Simulation summary

HoIr (space group No. 221) | r2SCAN0 | formation energy per atom: -1.10 eV/atom [expt.: formation enthalpy -161 kJ/mol (298 K, high temperature calorimetry)]
tetragonal BaWO<sub>4</sub> | vdW-DF2 | incompressibility: 59 GPa [expt.: bulk modulus 52 GPa (scheelite, 300 K, powder x-ray diffraction under pressure)]
Zr<sub>2</sub>SnC MAX phase (space group No. 194) | PBE0 | incompressibility: 136 GPa
Ga<sub>4</sub>SnSe<sub>7</sub> (space group No. 7), at the r2SCAN+rVV10 geometry | PBE0 | calculated smallest direct gap: 3.38 eV [expt.: band gap 2.55 eV]
LiOH (space group No. 129) | RPBE (remark: it relaxed far from the starting structure) | formation energy per atom: -1.47 eV/atom [expt.: formation enthalpy -487.23 kJ/mol (298 K)]
IrSe<sub>2</sub> (space group No. 62) | B3LYP | lattice constant a: 21.388 Å | cell parameter along the b axis: 3.812 Å | c lattice constant: 6.070 Å [expt.: a = 20.94, b = 3.74, c = 5.93 Å (diffraction, on the paper's own axes)]
LuSi (space group No. 63) | MACE-MPA-0 (a learned potential that was trained on PBE), at its own relaxed structure and not DFT's | formation energy per atom: -0.81 eV/atom
cristobalite-like BPO<sub>4</sub> | BLYP | volume per atom: 11.3 A^3/atom [expt.: volume 10.38 Å³/atom (diffraction)]
CsCuS<sub>6</sub> (space group No. 2), at the r2SCAN+rVV10 geometry | HSE06 hybrid DFT | calculated smallest direct gap: 2.03 eV [expt.: band gap 2.2 eV]
rock-salt SrTe (space group Fm-3m) | HSE06+D3 | incompressibility: 39 GPa [expt.: bulk modulus 40 GPa]
cubic BaZrO<sub>3</sub> (space group No. 221) | r2SCANh (remark: of the electrons alone, at long wavelengths) | refractive index n: 2.07 | birefringence Δn: 0.000
ErVO<sub>4</sub> (space group No. 141) | BEEF-vdW | lattice constant a: 7.159 Å | c lattice constant: 6.307 Å [expt.: a = 7.101, c = 6.274 Å (X-ray powder diffraction)]
rock-salt ZrC | GGA-PBE | lattice constant a: 4.709 Å [expt.: a = 4.685 Å]
orthorhombic SrHfO<sub>3</sub> (space group No. 62) | HSE06 hybrid DFT | calculated bandgap energy: 5.82 eV [expt.: SrHfO3 (Pnma): band gap 6.1 eV (film, spectroscopic ellipsometry)]
α-MoSi<sub>2</sub> (space group No. 139) | PBE0 | formation energy per atom: -0.57 eV/atom [expt.: formation enthalpy -137 kJ/mol (give or take 0.016, at 298 K, by combustion calorimetry)]
USi<sub>2</sub> (space group No. 141) | HSE06 hybrid DFT (remark: in its own antiferromagnetic order) | net spin moment: 0.00 μB/atom
Ba<sub>3</sub>Ta<sub>2</sub>Se<sub>9</sub> (space group No. 14) | revPBE (remark: it relaxed far from the starting structure) | lattice constant a: 7.666 Å | cell parameter along the b axis: 13.024 Å | c lattice constant: 18.243 Å | β: 92.16 ° [expt.: a = 7.358, b = 12.374, c = 17.593 Å (monoclinic Ba3TM2Se9 type, 273 K, single-crystal XRD, on the paper's own axes)]
calcite CaCO3 (space group R-3c) | revPBE+D3, Reuss's bound, as under hydrostatic pressure | incompressibility: 71 GPa [expt.: bulk modulus 73.2 GPa (calcite)]
AlB2-type TiB2 (space group P6/mmm) | r2SCAN meta-GGA | c lattice constant: 3.223 Å [expt.: c = 3.22 Å (AlB2 type)]
BiMg<sub>2</sub>VO<sub>6</sub> (space group No. 62) | HSE06+D3 | lattice constant a: 12.079 Å | cell parameter along the b axis: 5.399 Å | c lattice constant: 7.836 Å
Cs<sub>2</sub>AgVS<sub>4</sub> (space group No. 70) | revTPSS | formation energy per atom: -1.00 eV/atom
Be4B (space group P4/nmm) | HSEsol | lattice constant a: 3.331 Å | c lattice constant: 6.986 Å [expt.: a = 3.38, c = 7.06 Å (295 K)]
chalcopyrite CuGaS2 (space group I-42d) | HSE06+D3 | incompressibility: 90 GPa [expt.: bulk modulus 97 GPa]
SrGa2S4 (space group Fddd) | vdW-DF3-opt2 | volume per atom: 23.2 A^3/atom